Calculated properties

1. intermetallic TaRhNiZn (space group I$\bar{4}$m2): WC volume 14 Å³ per atom
2. Br$_{2}$CsIPb (space group Pmn2$_{1}$): PBEsol volume 39 Å³ per atom
3. Se$_{5}$Te$_{3}$Zn$_{8}$ (space group Cm): r2SCAN+D3(BJ) volume 25 Å³ per atom
4. S$_{6}$Sb$_{4}$Se$_{2}$Si (space group R3m): MACE-MPA-0 (machine-learned potential) volume 28 Å³ per atom
5. intermetallic Ba$_{4}$MgIn (space group P4/mmm): PET-MAD-S 1.6 (machine-learned potential) volume 48 Å³ per atom
6. RbLiBr$_{2}$ (rubidium lithium bromide) (space group Immm): PBEsol+D3 volume 30 Å³ per atom [measured: RbLiBr2 (Cmcm): volume = 31.56 Å³/atom (diffraction)]
7. Y$_{2}$ScGe$_{2}$ (yttrium scandium germanide) (space group P4/mbm): PET-OMAD-S (machine-learned potential) volume 22 Å³ per atom
8. BaPdCuSi (barium palladium copper silicide) (space group R3m): r²SCAN volume 22 Å³ per atom
9. Hf$_{3}$N$_{8}$ScWY$_{2}$ (space group C2/m): MACE-MPA-0 (machine-learned potential) volume 13 Å³ per atom
10. Ti$_{6}$Cd$_{2}$P (titanium cadmium phosphide) (space group P$\bar{6}$2m): rMS-RPBEl volume 18 Å³ per atom
11. BeCdSi2P4 (space group Ama2): PET-OMat-S (machine-learned potential) volume 20 Å³ per atom
12. Hg$_{3}$Se$_{2}$Te (space group Cmc2$_{1}$): BLYP volume 36 Å³ per atom
13. Ti2CoCu (space group Fm-3m): EAM (force field) volume 14 Å³ per atom
14. WMo4Al (space group P-1): SevenNet-l3i5 (machine-learned potential) volume 16 Å³ per atom
15. ZrMo$_{6}$P$_{4}$ (zirconium molybdenum phosphide) (space group P$\bar{6}$m2): SevenNet-l3i5 (machine-learned potential) volume 15 Å³ per atom
16. Ni$_{8}$ZnSi$_{2}$ (nickel zinc silicide) (space group Immm): r2SCAN+rVV10 volume 11 Å³ per atom
17. AsIn$_{2}$Sb (space group I$\bar{4}$2d): PET-OMAD-S (machine-learned potential) volume 31 Å³ per atom
18. As$_{3}$La$_{4}$PPd$_{2}$Pt$_{2}$ (space group Imm2): MACE-MPA-0 (machine-learned potential) volume 23 Å³ per atom
19. SnSi$_{3}$ (tin silicide) (space group P1): PBEsol volume 21 Å³ per atom
20. intermetallic Y$_{8}$Ir$_{6}$CuAu (space group I4/mmm): BEEF-vdW volume 21 Å³ per atom
21. Hf$_{4}$Ti$_{8}$BiSb$_{3}$ (hafnium titanium bismuth antimonide) (space group Cm): PET-MAD-S 1.6 (machine-learned potential) volume 20 Å³ per atom
22. Sc$_{3}$GaN$_{4}$ (scandium gallium nitride) (space group C2/c): PET-MAD-S 1.6 (machine-learned potential) volume 11 Å³ per atom
23. intermetallic Pt$_{3}$NiAl$_{4}$ (space group P4/mmm): HSE06 volume 14 Å³ per atom
24. intermetallic Hf$_{2}$WAl$_{2}$Ga (space group C2/m): r²SCAN volume 17 Å³ per atom
25. intermetallic MnCo$_{4}$Ni$_{2}$ (space group Cm): r²SCAN (remark: doubtful) volume 11 Å³ per atom
26. intermetallic IrPt$_{3}$ (space group P4/nmm): PET-OMat-S (machine-learned potential) volume 15 Å³ per atom
27. Zr6RuSi2 (space group P-62m): HSE06 volume 20 Å³ per atom
28. Pb$_{7}$S$_{2}$Se$_{4}$SnTe$_{2}$ (space group I4/mmm): PBEsol volume 29 Å³ per atom
29. SrCaInN (strontium calcium indium nitride) (space group Cmcm): PBEsol volume 24 Å³ per atom
30. LaCe3In2Ge4 (space group Amm2): PBEsol volume 24 Å³ per atom
31. Au3Ag2BiIn2 (space group Fmmm): HSE06 volume 21 Å³ per atom
32. CaMg$_{4}$NbO$_{6}$ (calcium magnesium niobium oxide) (space group C2/m): SevenNet-0 (machine-learned potential) volume 11 Å³ per atom